Ta2SrS5O [Cm, #8], [001] axis strained uniaxially by +2% by DFT-r2SCAN -> volume per atom 22.6 A^3/atom
MgCdPd3Si [R3m], -1.6% uniaxial strain along [1-100] by DFT-HSE06 -> volume per atom 16.1 A^3/atom
WNb2TiN4 [P3m1, #156] by DFT-r2SCAN -> volume per atom 10.4 A^3/atom
Cd3ZnSSe2Te [Cm, #8], [010] axis strained uniaxially by +3% by Stillinger-Weber (force field) -> volume per atom 27.3 A^3/atom
AgPdLu2 [P4/mmm, #123], [110] axis strained uniaxially by +1.5% by DFT-PBEsol -> volume per atom 20.6 A^3/atom
zinc blende BeO, (001) in-plane biaxial strain of -3% by WC -> volume per atom 6.7 A^3/atom [experiment: unstrained BeO (P63mc): volume 6.90 Å³/atom (diffraction)]
Ca2Zn2S3Se [Pm] by AM05 -> volume per atom 24.2 A^3/atom
In4AsSb3 [Pmm2, #25] by DFT-HSE06 -> volume per atom 33.2 A^3/atom
NiHfP [P-6m2, #187] by DFT (LDA) -> volume per atom 13.6 A^3/atom
Ti2CSi [Pmc2_1, #26] by DFT-PBEsol -> volume per atom 11.6 A^3/atom
In2ZnNi6Sc3 [Immm, #71] by HISS -> volume per atom 14.5 A^3/atom
ZnSiN2 [P3m1, #156], at 12 GPa by DFT-r2SCAN -> volume per atom 9.9 A^3/atom
Ta2NbZrGe2 [P4mm, #99] by DFT-r2SCAN -> volume per atom 17.9 A^3/atom
In2SSe2 [Cm] by DFT-r2SCAN -> volume per atom 29.0 A^3/atom
TlRhNbLi [F-43m, #216] by DFT-HSE06 -> volume per atom 15.8 A^3/atom
K2NiF4-type Ca2SiO4 by PBEsol+U -> volume per atom 10.5 A^3/atom [experiment: Ca2SiO4 (P21/c): volume 12.32 Å³/atom (diffraction)]